Calculated properties

Al6Te7Se in Pm, at 1.5 GPa; r²SCAN+D3(BJ); cell volume per atom: 25.2 Å³ per atom
Ni$_{4}$AgPdSn$_{8}$ in C2/m, #12, (001) biaxial strain, ε = -3%; r²SCAN+rVV10; cell volume per atom: 18.6 Å³ per atom
Ga$_{4}$Sb$_{3}$N in Pm-3m, #221; BEEF-vdW; cell volume per atom: 22.3 Å³ per atom
C$_{4}$H$_{5}$NO$_{3}$ in P2$_{1}$2$_{1}$2$_{1}$, #19, external pressure of 1 GPa; HSE06+D3; cell volume per atom: 8.7 Å³ per atom [experiment: C4H5NO3 (P212121) at ambient pressure: volume = 9.41 Å³/atom (133 K, diffraction)]
Zr$_{3}$Au in P4/mmm, #123; PET-OMAD-S (machine-learned potential); cell volume per atom: 20.8 Å³ per atom [experiment: Zr3Au (Pm-3n): volume = 20.64 Å³/atom (diffraction)]
In3BN2P2 in P3m1; vdW-DF2; cell volume per atom: 18.7 Å³ per atom
LaNiO6Br in P312; CHGNet 0.3.0 (machine-learned potential) (remark: not the ground state); cell volume per atom: 13.0 Å³ per atom
AgAlGeO$_{4}$ in I-4, #82, (001) biaxial strain, ε = +1.2%; CHGNet 0.3.0 (machine-learned potential); cell volume per atom: 15.0 Å³ per atom
Sc$_{2}$BiSb in P3m1, #156, P3m1 site ordering, fraction of unlike pairs = 25%; GGA-PBEsol; cell volume per atom: 25.6 Å³ per atom
CSe$_{2}$ in P4$_{2}$/mnm, #136, external pressure of 2 GPa; LDA; cell volume per atom: 22.6 Å³ per atom
Mg$_{2}$CdHgTe$_{4}$ in I-4, #82, (001) biaxial strain, ε = +1.5%; HSE; cell volume per atom: 34.8 Å³ per atom
YbAs in Fm-3m, #225; r²SCAN; cell volume per atom: 24.1 Å³ per atom [experiment: volume = 23.12 Å³/atom (diffraction)]
Ti$_{2}$FeIr$_{2}$CuGa$_{2}$ in P-4m2, #115, (001) biaxial strain, ε = -0.5%; r²SCAN; cell volume per atom: 13.8 Å³ per atom
AuIn2 in Pnma, +0.8% biaxial strain in the (100) plane; GGA-PBEsol; cell volume per atom: 21.9 Å³ per atom [experiment: unstrained AuIn2 (Fm-3m): volume = 22.91 Å³/atom (diffraction)]
C$_{6}$H$_{9}$AlF$_{3}$NO in P2$_{1}$/c, #14; r²SCAN+D3(BJ) (remark: doubtful: two programs disagree under rVV10); cell volume per atom: 9.6 Å³ per atom
La$_{4}$Pb$_{2}$O in I4/mmm, #139, under uniaxial strain of -1.2% in the [100] direction; PET-OMat-S (machine-learned potential); cell volume per atom: 30.4 Å³ per atom